According to PET-OMAD-S (machine-learned potential), Sn2CGe (R3m) has a bulk modulus B of 73 GPa.

According to r²SCAN, Ru2TaLi (Fm-3m, No. 225) has a bulk modulus B of 201 GPa.

According to PET-MAD-S 1.6 (machine-learned potential), GaHfN2F (P-6m2) has a bulk modulus B of 187 GPa.

At the PET-MAD-S 1.6 (machine-learned potential) level, MoTiN (I-4m2, No. 119) shows a bulk modulus B of 236 GPa.

At the PET-OMat-S+D3(BJ) (machine-learned potential) level, In8Te2Se3S3 (Cm, No. 8) shows a bulk modulus B of 26 GPa.

According to SevenNet-0 (machine-learned potential), Ni2LaBaO6 (P4/mmm, No. 123) has a bulk modulus B of 127 GPa.

According to GGA-PBE, Al3GaIn2P6 (P3m1, No. 156) has a bulk modulus B of 72 GPa.

According to SevenNet-0 (machine-learned potential), PdIrSi2 (Pmn21, No. 31) (remark: doubtful: it relaxed to a cell whose proportions differ from the given one's by over 8%) has a bulk modulus B of 143 GPa.

At the GGA-PBE level, zirconium nickel tin half-Heusler shows a bulk modulus B of 126 GPa.

According to MACE-MPA-0 (machine-learned potential), Gd3LaO6 (P3m1, No. 156) has a bulk modulus B of 127 GPa.

At the PET-OMAD-S (machine-learned potential) level, simple cubic silicon (at a pressure of 10 GPa) shows a bulk modulus B of 145 GPa. Measurements on Si (Fd-3m) at ambient pressure find a bulk modulus of 99 GPa (experimental reference value).

According to PET-OMat-S (machine-learned potential), B2 AuY (Pm-3m, No. 221) has a bulk modulus B of 82 GPa.

According to r2SCAN+rVV10, sulvanite copper tantalum sulfide (constrained to the Cu3TaSe4 lattice) has a bulk modulus B of 30 GPa.

According to r²SCAN, Cd3Y (Fm-3m, No. 225) has a bulk modulus B of 65 GPa.

At the GGA-PBEsol level, Ag3Na3O2I2 (P-4m2, No. 115) shows a bulk modulus B of 46 GPa.

At the PET-OMat-S (machine-learned potential) level, MnCoAg2O4 (I-4m2, No. 119) shows a bulk modulus B of 130 GPa.

According to SevenNet-l3i5 (machine-learned potential), Ti2HfC3 (C2/m, No. 12) has a bulk modulus B of 237 GPa.

At the GGA-PBE level, Ga3InP4 (P3m1, No. 156) shows a bulk modulus B of 70 GPa.

At the PET-OMat-S (machine-learned potential) level, cubic perovskite cesium cadmium fluoride shows a bulk modulus B of 53 GPa. Experiment gives it a bulk modulus of 63.31 GPa (cubic perovskite, 298 K, adiabatic, from single-crystal elastic constants, ultrasonic pulse).

At the MACE-MPA-0 (machine-learned potential) level, NbTa2N3 (P-6m2, No. 187) shows a bulk modulus B of 403 GPa.

According to GGA-PBEsol, zinc-blende boron phosphide has a bulk modulus B of 169 GPa. Experiment gives it a bulk modulus of 169 GPa.

According to PBE+D3(BJ), 2H-gallium(II) sulfide (constrained to the GaSe lattice) has a bulk modulus B of 13 GPa. Experimentally, unstrained GaS (P63/mmc) has a bulk modulus of 37 GPa.

At the PET-OMat-S (machine-learned potential) level, Co2FeSi (Fm-3m) shows a bulk modulus B of 185 GPa.

According to PET-OMat-S (machine-learned potential), Ru2HfN3 (P-3m1, No. 164) has a bulk modulus B of 294 GPa.

According to GGA-PBE, WN (tungsten mononitride) (P63mc, No. 186) has a bulk modulus B of 300 GPa. In experiments on WN (P-6m2), the bulk modulus is 383 GPa.

At the GGA-PBEsol level, NbMoN2 (P-6m2) shows a bulk modulus B of 355 GPa.

At the MACE-MPA-0 (machine-learned potential) level, GaAlNSb (Pmc21) (remark: doubtful: it relaxed to a cell whose proportions differ from the given one's by over 8%) shows a bulk modulus B of 80 GPa.

According to PET-OMAD-S (machine-learned potential), CaMgTe4 (P21/c) has a bulk modulus B of 35 GPa.

According to PET-OMAD-S (machine-learned potential), GaN (gallium nitride) (Fm-3m, No. 225) (constrained to the ScN lattice) has a bulk modulus B of 84 GPa. As measured, GaN (NaCl type, Fm-3m) has a bulk modulus of 208 GPa (bulk material, high-pressure phase, high-pressure X-ray diffraction).

At the GFN1-xTB (tight binding) level, SiSn (P63mc, No. 186) shows a bulk modulus B of 63 GPa.

At the PET-OMat-S (machine-learned potential) level, PdPt3Ge4 (Pm) shows a bulk modulus B of 137 GPa.

According to GGA-PBE, Hf3BC2 (I4/mmm) has a bulk modulus B of 213 GPa.